1. tetragonal Ti2ZrSr3O9 (P4/mmm), biaxial ε_∥ = -3%, (001) plane: PBE a-axis lattice constant 3.918 Å, cell length c 12.23 Å, ρ 5.251 g/cm³, average distance from each atom to its closest neighbor 2.123 Å, shortest O–neighbor distance in the first coordination shell 1.959 Å, longest O–neighbour distance in the first coordination sphere 2.165 Å
2. RuNiCu (P3m1): LDA N(E) within ~0.2 eV of E_F 1.134 states/eV per atom
3. trigonal Al3P2As (P3m1), biaxial ε_∥ = +1.6%, (0001) plane: GFN1-xTB (tight binding) mean atomic volume 21.9 Å³ per atom
4. CoFe3 (P4/mmm), -1.5% biaxial strain in the (001) plane: PBEsol N(E) within ~0.2 eV of E_F 0.670 states/eV per atom, average electron speed at the Fermi level 3.273 10⁵ m/s, spin polarization around the Fermi energy 0.93 %, largest on-site spin moment 2.512 μB, mean in-plane stress σ_∥ (positive = tensile) -4.361 GPa
5. Cu7Al (R-3m): GFN1-xTB (tight binding) mean atomic volume 14.8 Å³ per atom
6. monoclinic Cu5In3O4 (C2/m): PBEsol N(E) within ~0.4 eV of E_F 0.234 states/eV per atom
7. orthorhombic VTaO5 (Pnma): BLYP calculated E_g 2.13 eV
8. tetragonal germanium (P43212): MACE-MPA-0 (machine-learned potential) ΔE (vs. P63/mmc phase) 152.0 meV per atom
9. hexagonal HgCdTe2 (P-6m2), relaxed from orthorhombic Amm2: PBEsol mean atomic volume 33.0 Å³ per atom
10. ZrPN3 (Amm2): r2SCAN ρ 3.756 g/cm³, average distance from each atom to its closest neighbor 1.730 Å, a-axis lattice constant 2.977 Å, lattice parameter b 5.509 Å, cell length c 8.854 Å, average distance from the Zr site to its 5 nearest neighbors 2.112 Å
11. monoclinic Nb3TaAs2P2 (Cm): PBE mean atomic volume 16.8 Å³ per atom
12. orthorhombic manganese orthogermanate (P212121): r2SCAN largest on-site spin moment 4.560 μB
13. WReTe4 (P-6m2): rev-vdW-DF2 heat of formation 0.09 eV per atom
14. hexagonal TaFe2 (P63/mmc): SevenNet-l3i5 (machine-learned potential) mean atomic volume 12.8 Å³ per atom
15. cubic In4PN3 (P-43m): GFN1-xTB (tight binding) K_0 73 GPa
16. orthorhombic MoW2Ta (Pmmm): r2SCAN N(E) within ~0.2 eV of E_F 0.379 states/eV per atom, average electron speed at the Fermi level 7.837 10⁵ m/s
17. NiCaSi2O6 clinopyroxene, uniaxial strain ε = -1% along [001]: PBE mean atomic volume 11.2 Å³ per atom; vs experiment: unstrained NiCaSi2O6 (C2/c): volume = 10.89 Å³/atom (diffraction)
18. rhombohedral TiNi4Si3 (R3): PBE calculated E_g 0.00 eV
19. Cd3Hg3Be5ZnS12 (P31m), -4.5% biaxial strain in the (0001) plane: MACE-MPA-0 (machine-learned potential) strain energy per atom 26.53 meV per atom, mean in-plane stress σ_∥ (positive = tensile) -4.897 GPa
20. MoVS2Te2 (P3m1), -0.75% uniaxial strain along [1-100]: PBE+D3(BJ) N(E) within ~0.2 eV of E_F 0.287 states/eV per atom, spin polarization around the Fermi energy -54.88 %, largest on-site spin moment 0.590 μB, strain energy per atom 0.502 meV per atom, uniaxial tensile stress (negative in compression) -1.132 GPa
21. zinc-blende aluminum nitride, biaxially strained by +2% in the (111) plane, cell otherwise fixed: PBE ε(0) 9.1; vs experiment: AlN (F-43m): static permittivity = 8.07 (film, from the ellipsometric dielectric function)
22. orthorhombic ZrHfCr2N4 (Cmmm), biaxial ε_∥ = -1.5%, (001) plane: PBE longest Zr–neighbour distance in the first coordination sphere 2.225 Å, strain perpendicular to the (001) plane 0.849 %
23. orthorhombic Ga2NiLa (Cmmm), at 3 GPa: LDA N(E) within ~0.2 eV of E_F 0.699 states/eV per atom
24. monoclinic Mo4S5Se3 (Cm): HSE06@PBE calculated E_g^dir 1.787 eV